Computed values

Ba3MgTa2O9 (P-3m1); r²SCAN; {0001} Wulff area fraction 0.0 %
Ag2CdZn3Ga2S8 (P1); DD-r2SCANH with spin-orbit coupling; DD-r²SCANH direct–fundamental gap difference Eg,dir − Eg 0.00 eV
Sr2GeSe4 (Ama2); evGW0 from r2SCAN; minimum vertical QP gap in eigenvalue-only self-consistent GW with fixed W (evGW0) 3.59 eV [experiment: band gap 2.0 eV (optical)]
Fe7Ni2 (P-3m1), (11-20) surface; r²SCAN; surface energy γ 2.38 J m⁻²